Calculated properties

orthorhombic Th₃Hg₂C in Pmmn by DFT (PBEsol) => shear modulus 32 GPa, Young's modulus 84 GPa
Sb4As2Se3 in P-3m1 by r²SCAN+rVV10 => density 5.96 g/cm³, energy above competing phases 24 meV/atom, cohesive energy 2.97 eV/atom, states at Fermi level 0.08 per eV per atom
rhombohedral SrLa₂Co in R3m by DFT (r2SCAN) => energy of formation 0.04 eV/atom
Cd2SnGeP4 in I-4 by PBEsol, with HSE06's band energies => weighted electron mobility, the mobility times the density-of-states mass to the power 3/2 130 cm²/(V s), electron mobility along c, where the crystal is tetragonal, trigonal or hexagonal 4300 cm²/(V s)
rhombohedral CaVO₂ in R3̄m, temperature: 300 by Boltzmann equation in PET-OMat, on a structure that the potential relaxed and DFT didn't (remark: without scattering by spins) => lattice thermal conductivity along b at 300 K by the Boltzmann equation in a learned potential 23.18 W/(m K), lattice thermal conductivity along c at 300 K by the Boltzmann equation in a learned potential 17.86 W/(m K)
cubic Y₄Ir₇Si₆ in Im3̄m by DFT (r2SCAN) => density 11.03 g/cm³, energy above competing phases 63 meV/atom, cohesive energy 6.64 eV/atom, states at Fermi level 0.37 per eV per atom
rhombohedral MgHfN₂ in R3̄m by DFT (r2SCAN) => energy of formation -1.69 eV/atom
monoclinic KBaBO₃ in C2/m by HSE06, on the structure from r²SCAN, of the electrons alone, at long wavelengths => birefringence in HSE06 0.062, refractive index in HSE06 1.690
PrSi in Pnma by PBEsol with the coupling to phonons => Sommerfeld coefficient γ 4.77 mJ/(mol K²)
pyrite-type CdS₂ in Pa3̄ by perturbation theory (r²SCAN) => electronic permittivity, as AMSET was given it 6.6
Rb2SnP2 in Ibam by r²SCAN+rVV10 => lattice thermal conductivity in its best direction at 300 K by the Boltzmann equation in r2SCAN 1.67 W/(m K)
Sr3(BO3)P in P63/mmc, (10-12) surface by DFT (r2SCAN) (remark: may be polar) => surface energy 1.35 J/m2
rhombohedral Ba₄RuO₆ in R3̄c, (112̄0) slab by DFT (r2SCAN) => ionization energy 1.73 eV
monoclinic CaLaCrMoO₆ in Pc by r²SCAN+U => largest atomic moment 2.34 μB, magnetisation 0.10 T, lead of parallel spins over the best other order -63 meV per magnetic atom
CsErSiS4 in P212121 by HSEsol (remark: 4f moments left out) => net moment 0.00 μB/atom
C15 ZrZn2 in Fd-3m by DFT (r2SCAN) => volume 16.6 Å³/atom; vs experimental value: volume 16.86 Å³/atom (diffraction)
tetragonal In₂AlP₃ in I4̄m2 by Boltzmann equation in the hybrid HSE06 => share of the lattice thermal conductivity that is tunnelling between modes at 300 K by the Boltzmann equation in HSE06 0.25 %, ratio of the best direction's lattice thermal conductivity to the worst's at 300 K by the Boltzmann equation in HSE06 1.42, lattice thermal conductivity in its worst direction at 300 K by the Boltzmann equation in HSE06 28.60 W/(m K), mean width of the phonons, as a share of their frequency, at 300 K by the Boltzmann equation in HSE06 0.46 %, mean lattice thermal conductivity in HSE06 at 300 K 36.5 W/(m K)
tetragonal UAlGe₂ in P4/mmm, gap: HSE06, wavelength: 248, period: 100, width: 30, height: 150 by an index that was given by hand (remark: with an index that was given by hand) => wire-grid extinction ratio at 248 nm 17.9 dB, wire-grid transmittance at 248 nm 43 %, film's refractive index n at 248 nm 1.22, film's extinction coefficient k at 248 nm 2.04
Cu2ZnGeTe2S2 in Pmn21 by DFT (r2SCAN) => energy of formation -0.37 eV/atom
hexagonal Sr₃Ir(CN)₃ in P6₃/m by hybrid DFT (HSE06) => theoretical band gap 1.59 eV
orthorhombic TmCoGe₂ in Cmcm, (1 1 0) slab, spin-restricted by DFT (r2SCAN) => work function 3.64 eV
triclinic Tl₃SiTe₃ in P1̄ by HSE06 with spin-orbit coupling where it matters, at 300 K => density-of-states mass of the electrons in HSE06 1.24 mₑ
MgV4O9 in P4/n by Meep, on r²SCAN+U with the gap of HSE06 => wire-grid extinction ratio at 193 nm 9.9 dB, wire-grid transmittance at 193 nm 33 %
tetragonal La₄Ni₃O₈ in I4/mmm by Boltzmann equation in r²SCAN+U (remark: without scattering by spins) => ratio of the lattice thermal conductivity in r2SCAN+U at 300 K in the best direction to that in the worst 1.87, lattice thermal conductivity in r2SCAN+U at 300 K in the worst direction 3.25 W/(m K), mean lattice thermal conductivity at 300 K by the Boltzmann equation in r2SCAN+U 5.14 W/(m K)
rhombohedral La₃Pd₄ in R3̄ by DFT (r2SCAN) => resistivity at 300 K of a square wire 8 nm wide in r2SCAN, with any correction for spin-orbit coupling 71.8 μΩ cm, Drude lifetime of the electrons at 300 K in r2SCAN, with any correction for spin-orbit coupling 8.3 fs, phonon-limited resistivity at 77 K by Ziman's formula in r2SCAN, with any correction for spin-orbit coupling 20.23 μΩ cm, plasma energy in r2SCAN, with any correction for spin-orbit coupling 2.55 eV, rise of the phonon-limited resistivity with temperature at 300 K in r2SCAN, with any correction for spin-orbit coupling 0.341 % per K, ratio of the highest to the lowest resistivity by direction 2.45
hexagonal Tb₅MgIn₃ in P6₃/mcm by DFT (r2SCAN) => volume 27.6 Å³/atom
orthorhombic CdGaON in Pca2₁ by DFT (r2SCAN) => lattice thermal conductivity along a at 300 K by the Boltzmann equation in r2SCAN 12.99 W/(m K), lattice thermal conductivity along b at 300 K by the Boltzmann equation in r2SCAN 12.17 W/(m K), lattice thermal conductivity along c at 300 K by the Boltzmann equation in r2SCAN 16.84 W/(m K), free path beyond which half of the heat is carried at 300 K by the Boltzmann equation in r2SCAN 124.3 nm, mean lattice thermal conductivity with one isotope of each element at 300 K by the Boltzmann equation in r2SCAN 14.61 W/(m K), share of the heat-carrying phonons' scattering that is by four-phonon collisions at 300 K by the Boltzmann equation in r2SCAN 7.3 %
monoclinic SbAs₃Se₆ in P2₁/m by r²SCAN+rVV10 => net moment 0.00 μB/atom
trigonal K₂TiF₆ in P3̄m1 by r²SCAN+U+rVV10 => energy of formation -3.52 eV/atom
cubic HfMn in Fd3̄m by DFT (r2SCAN) => bulk modulus 99 GPa
orthorhombic Ba₅In₆O₁₄ in Cmc2₁, (1 1 1) slab by DFT (r2SCAN) => surface energy 0.73 J/m2
tetragonal Ga₂SiTe in I4̄2d by HSE06+D3 => theoretical least direct gap 1.52 eV, theoretical band gap with spin-orbit coupling 1.22 eV, density 4.92 g/cm³, energy above competing phases 37 meV/atom